First-principles data

Task: estimate the vdW-DF-cx result for Ag2GeS2Te2Zn in Fmm2, no. 42 (remark: doubtful: it includes the strain energy of another functional's geometry).
Answer: enthalpy of formation -0.2 eV per atom

Q: What does MS0 give for GaIn2Ir2Pd in I4mm, no. 107?
A: The DOS within ~0.4 eV of EF is 0.245 states/eV per atom and the energy of mixing ΔE_mix (reference states: Ir2PdGa3 and Ir2PdIn3, both in space group P4/mmm) is 35.94 meV/atom.

Task: estimate the DFT-r2SCAN result for TaRhPtZn in I-4m2.
Answer: DOS within ~0.2 eV of EF 0.292 states/eV per atom and mean magnitude of the group velocity on the Fermi surface 3.238 10⁵ m/s

Task: estimate the DFT (LDA) result for Ag2AuSn in P4/mmm, no. 123.
Answer: DOS within ~0.2 eV of EF 0.293 states/eV per atom and mean magnitude of the group velocity on the Fermi surface 11.29 10⁵ m/s

Q: What does DFT-PBEsol give for GaPS2Se2 in C2, no. 5?
A: The S-wave velocity of the polycrystalline material is 2.016 km/s and the ΘD (elastic) is 231.1 K.

Task: estimate the DFT-HSE06 result for B2Cl2O3Sn in P31m, no. 157 (remark: doubtful: it includes the strain energy of another functional's geometry).
Answer: enthalpy of formation -1.6 eV per atom

Task: estimate the DFT (LDA) result for BiIn4Sb3 in I4mm, no. 107 (under 2 GPa).
Answer: min. optical phonon freq. at Γ (imag. as negative) 32.50 cm⁻¹

Q: What does mBEEF give for Mn2RhIn in F-43m (remark: not the ground state)?
A: The V/N is 16 Å³/atom.

Q: What does PBE0 give for In4Al4NAs7 in R3m?
A: The V/N is 24 Å³/atom.

Task: estimate the RS-DDH result for RbCaAuS2 in Cmme.
Answer: calculated min. direct gap 4.291 eV

Task: estimate the DFT-r2SCAN result for AuCa4Cu3Ga2 in Cm, no. 8 (ε_biax = +2% in the (001) plane, all other strains zero).
Answer: DOS within ~0.2 eV of EF 0.465 states/eV per atom, E_strain 6.781 meV/atom and average of the two in-plane principal stresses (tension taken as positive) 2.453 GPa

Task: estimate the DFT-PBEsol result for CdS2Sn in C2/m, no. 12.
Answer: enthalpy of formation -0.5 eV per atom

Q: What does LAK give for CdCsLiS2 in I-4m2, no. 119?
A: The calculated bandgap is 2.9 eV.

Q: What does PET-OMAD-S (machine-learned potential) give for Cd2Cs2Na2SeTe3 in C2, no. 5?
A: The min. optical phonon freq. at Γ (imag. as negative) is 29.86 cm⁻¹.

Q: What does DFT-HSE06 give for AlBiO3 in Cm, no. 8 (in the unit cell of BiGaO3)?
A: The calculated bandgap is 3.6 eV.

Task: estimate the rSCAN result for CN4Nb4Ti in P-6m2, no. 187.
Answer: DOS within ~0.2 eV of EF 0.461 states/eV per atom

Q: What does DFT-HSE06 give for KMgP in P4/nmm, no. 129?
A: The calculated bandgap is 2.5 eV.

Q: What does DFT-HSE06 give for AlBr4Cu in I-4, no. 82?
A: The V/N is 32 Å³/atom.
Experimentally, AlBr4Cu (P-42c) has a volume of 29.04 Å³/atom (293 K, diffraction).

Q: What does DFT-PBEsol give for Cd2Hg2S5Zn in I-4m2, no. 119?
A: The calculated bandgap is 0.4 eV.

Q: What does DFT-PBEsol give for AuCuHfZn in F-43m, no. 216?
A: The V/N is 16 Å³/atom.

Q: What does HISS give for RuZn3 in Pmmm, no. 47?
A: The calculated bandgap is 0.0 eV.

Task: estimate the DFT-PBEsol result for LiNi2P2 in I4/mmm, no. 139 (+4.5% (001) biaxial strain).
Answer: min. optical phonon freq. at Γ (imag. as negative) 116.4 cm⁻¹

Task: estimate the PET-MAD-S 1.6 (machine-learned potential) result for CdMg3Pd6Si2 in R3m, no. 160 (remark: doubtful: the cell and its end members may not have kept one structure).
Answer: energy of mixing ΔE_mix (reference states: Mg2Pd3Si and Cd2Pd3Si, both in space group R-3m) -5.270 meV/atom

Q: What does DFT-PBEsol give for MgCd4Se5 in I-4m2?
A: The elastic tensor component C13 is 45.39 GPa, the elastic tensor component C33 is 61.36 GPa, the elastic tensor component C44 is 22.27 GPa, the Poisson's ratio (Hill) is 0.365, the polycrystalline longitudinal sound velocity is 3.714 km/s and the S-wave velocity of the polycrystalline material is 1.713 km/s.

Q: What does DFT-r2SCAN give for I6LiRbTe in P312, no. 149?
A: The calculated bandgap is 2.2 eV.

Q: What does DFT-PBEsol give for La2PdZnO6 in R-3?
A: The hole conductivity effective mass (directional harmonic mean) is 2.249 m_0, the Hill shear modulus is 50.68 GPa, the E_Hill is 138.0 GPa, the elastic tensor component C11 is 253.0 GPa and the elastic tensor component C12 is 144.4 GPa.

Q: What does DFT-HSE06 give for NbRh2 in Cmmm, no. 65 (remark: without LO-TO splitting)?
A: The highest phonon wavenumber at q = 0 (without LO–TO splitting) is 248 cm⁻¹.

Q: What does WC give for Nb3VAu3 in P-6m2 (remark: not the ground state; doubtful: it includes the strain energy of another functional's geometry)?
A: The energy of mixing ΔE_mix (reference states: Nb4Au3 and V4Au3, both in space group P6/mmm) is 49.35 meV/atom.

Q: What does DFT-r2SCAN give for InGaAl2N4 in P-42m (at 2.5 GPa)?
A: The ΔV/V0 is -1.275 %.

Q: What does AFQMC give for PbF2 in Fm-3m?
A: The V/N is 17 Å³/atom.
Experiment gives it a volume of 17.46 Å³/atom (diffraction).

Q: What does SevenNet-0 (machine-learned potential) give for AlGa3N3P in P3m1, no. 156 (remark: without LO-TO splitting)?
A: The highest phonon wavenumber at q = 0 (without LO–TO splitting) is 597 cm⁻¹.

Q: What does DD-RSH-CAM give for Ag2MgSiTe4 in I-4, no. 82?
A: The calculated bandgap is 1.9 eV.